Computed values

Within optB88-vdW, Ru₂NbTa (No. 123) is found to have a DOS within ~0.4 eV of E_F of 1.091 states/eV per atom.
calcium hexafluorotitanate (No. 225) was studied in r²SCAN+D3(BJ), where its atomic volume equals 17.4 Å³/atom. In experiments on CaTiF6 (R-3m), the volume is 16.99 Å³/atom (diffraction).
Within DFT-PBEsol, a (001) slab of Ir₄CaSi₂ (No. 136) (3.8 Å film) is found to have a workfunction of 4.43 eV.
Within DFT-PBEsol, GaInPd₂ (No. 123) (remark: without LO-TO splitting) is found to have a top zone-centre optical mode of 179 cm-1.
V3InO6 (R3) was studied in MACE-MPA-0 (machine-learned potential), where its bulk elastic modulus equals 186 GPa.
A (010) slab of WBaN₃ (No. 12) (5.8 Å film) was studied in vdW-DF-cx (remark: doubtful: it includes the strain energy of another functional's geometry), where its specific surface energy equals 1.05 J/m^2.
Within DFT (r2SCAN), a substitutional Ni impurity at the Al site in AlPd₂Pt (No. 69) (1 in 8) is found to have a lattice parameter a of 7.550 Å, a b of 7.696 Å, a c-axis lattice parameter of 8.040 Å, an average distance from the dopant site to its 12 nearest neighbors of 2.759 Å and a ΔV/V (per-atom volumes) of -0.240 %.
Within rev-vdW-DF2, a (100) slab of HfMg₂O₄ (No. 12) (5.3 Å film) (remark: doubtful: it includes the strain energy of another functional's geometry) is found to have a specific surface energy of 0.87 J/m^2.
An isolated sheet of ZrS₂I₂ (No. 2) (2 layers) was studied in HISS, where its conduction band minimum below the vacuum level equals 4.32 eV.
Within DFT-PBEsol, Sc6Pd4CuAg (I4/mmm) is found to have an atomic volume of 17.6 Å³/atom.
Within rMS-RPBEl, the (110) surface of ScZr4Cu (P4/mmm) (8.9 Å film) (remark: doubtful: it includes the strain energy of another functional's geometry) is found to have a specific surface energy of 1.48 J/m^2.
RuMnCaP₂ (No. 22) was studied in SOGGA11, where its DOS within ~0.4 eV of E_F equals 0.720 states/eV per atom, its spin polarisation of the electronic states near the Fermi level equals -20.89 % and its largest atomic spin magnetic moment equals 0.591 μ_B.
Within WC, a (010) thin film of Pt₂B (about 8 Å thick, with Ni for the outermost Pt) is found to have a DOS within ~0.2 eV of E_F of 0.511 states/eV per atom.
Within hybrid DFT (HSE06), the neutral Y vacancy (next to 4 Ge and 3 Pd) in Pd₃Y₄Ge (No. 25) (32-atom cell, from the pure elements) (remark: doubtful: it includes the strain energy of another functional's geometry) is found to have a formation enthalpy of 3.54 eV.
A (100) slab of Ir₃MoTi₄ (No. 139) (8.8 Å film) was studied in DFT-PBEsol, where its specific surface energy equals 2.51 J/m^2.
AgLiCs₂Br₃Cl (No. 99) was studied in N12, where its threshold energy for strong absorption (10 per micrometer) equals 4.071 eV, its optical reflectance for 589 nm light equals 9.187 %, its refractive index at a wavelength of 589 nm equals 1.870, its extinction coefficient κ (λ = 589 nm) equals 0.000, its refractive index at a wavelength of 193 nm equals 2.342 and its extinction coefficient κ (λ = 193 nm) equals 0.826.
A substitutional O impurity at the N site (next to 1 Al and 3 Ga) in Al₂Ga₃InN₆ (No. 157) (1 in 18) was studied in hybrid DFT (HSE06) (remark: doubtful: it includes the strain energy of another functional's geometry), where its energy of substitution equals -0.51 eV.
Within DFT-PBEsol, Ru₃IrDy₂Si₄ (No. 21) is found to have a formation energy per atom of -0.98 eV per atom.
Within r²SCAN+D3(BJ), a substitutional Au impurity at the Zr site in monoclinic zirconium oxide (1 in 8) is found to have a net spin magnetisation per cell of 1 μ_B and a largest atomic spin magnetic moment of 0.357 μ_B.
A substitutional Ta impurity at the W site in MoWTi₂Te₈ (No. 187) (1 in 4) was studied in r²SCAN+rVV10, where its DOS within ~0.4 eV of E_F equals 0.387 states/eV per atom.
Sn substituting for Ti in a sheet of HfZrTi2S8 (1 in 6) was studied in HISS, where its theoretical largest energy gap near the Fermi level equals 1.728 eV and its theoretical energy gap between occupied and unoccupied states equals 1.728 eV.
Within DFT (LDA), a neutral Se vacancy (next to 3 In and 3 Sb) in a sheet of InSbSe3 (20-atom cell, from the pure elements) (remark: doubtful: it includes the strain energy of another functional's geometry) is found to have a formation enthalpy of 1.82 eV.
A neutral Ni vacancy in a sheet of IrNi3Se8 (36-atom cell) was studied in DFT-PBEsol, where its DOS within ~0.4 eV of E_F equals 0.452 states/eV per atom.
Within LAK, a substitutional Ge impurity at the Mg site in AlB2-type magnesium diboride (No. 191) (1 in 8) (remark: doubtful: it includes the strain energy of another functional's geometry) is found to have an energy of substitution of 2.38 eV.